Computed values

* Ni3CoHf2Si4 [C222], (100) in-plane biaxial strain of -1.5%: DFT-PBE mean atomic volume 13.4 A^3/atom
* Co4GeSn [P-6m2], pressurized to 7.5 GPa: PET-MAD-S 1.6 (machine-learned potential) mean atomic volume 11.8 A^3/atom
* MoTa [Pm-3m]: EAM (force field) mean atomic volume 16.7 A^3/atom
* ilmenite-type ZnSiO3, pressurized to 4.5 GPa: rigid-ion Morse (force field) mean atomic volume 8.9 A^3/atom; vs lab value: ZnSiO3 (C2/c) at ambient pressure: volume 11.05 Å³/atom (diffraction)
* HgCdI4 [P-4m2], (001) in-plane biaxial strain of -2.25%: MACE-MPA-0+D3(BJ) (machine-learned potential) mean atomic volume 39.3 A^3/atom
* ScYB2O6 [R-3], (0001) in-plane biaxial strain of +1%: PET-OMat-S (machine-learned potential) mean atomic volume 11.3 A^3/atom
* AlInN2 [P3m1], +1% axial strain in the [0001] direction: PET-OMat-S (machine-learned potential) mean atomic volume 13.3 A^3/atom
* Li2HSeCl [Imma]: MACE-MPA-0 (machine-learned potential) mean atomic volume 21.3 A^3/atom
* IrFeMg2O6 [P2_1/c]: PBE+U mean atomic volume 10.3 A^3/atom
* Ga2Li2SeTe3 [Fmm2]: DFT-PBEsol mean atomic volume 24.4 A^3/atom
* GeSiS4 [I-4]: RPBE mean atomic volume 26.0 A^3/atom
* HfTi3O8 [C2/m]: DFT (LDA) mean atomic volume 10.6 A^3/atom
* Ti8N5 [P-4m2]: PET-MAD-S 1.6 (machine-learned potential) mean atomic volume 11.5 A^3/atom
* Bi3TeSe2 [P-3m1], (0001) in-plane biaxial strain of -1.5%: GFN1-xTB (tight binding) mean atomic volume 27.9 A^3/atom
* TiSi2C3 [P3m1]: DFT-PBEsol mean atomic volume 11.2 A^3/atom
* Au5Sr [P6/mmm]: MACE-MPA-0 (machine-learned potential) mean atomic volume 22.1 A^3/atom; vs lab value: volume 21.10 Å³/atom (diffraction)
* AlGaInP3 [Imm2]: DFT-PBE mean atomic volume 22.6 A^3/atom
* Al4Sb3As [P-43m]: DFT-PBEsol mean atomic volume 27.5 A^3/atom
* Ni2FeGe [P4/mmm], (001) in-plane biaxial strain of -1%: SevenNet-0 (machine-learned potential) (remark: not the ground state) mean atomic volume 11.6 A^3/atom
* SnSi2O6 [C222], +2.4% uniaxial strain along [010]: rigid-ion Morse (force field) mean atomic volume 16.9 A^3/atom
* KTaO3 [Pm-3m], +0.8% biaxial strain in the (111) plane: DFT-r2SCAN mean atomic volume 12.9 A^3/atom; vs lab value: unstrained KTaO3 (Pm-3m): volume 12.69 Å³/atom (298 K, diffraction)
* Zn2SSe [P3m1]: DFT (LDA) mean atomic volume 20.2 A^3/atom
* D019 SnTi3: DFT (LDA) mean atomic volume 17.0 A^3/atom
* Ti2ZrHfSi8 [Cm], (001) in-plane biaxial strain of +1.6%: PET-OMAD-S (machine-learned potential) mean atomic volume 15.3 A^3/atom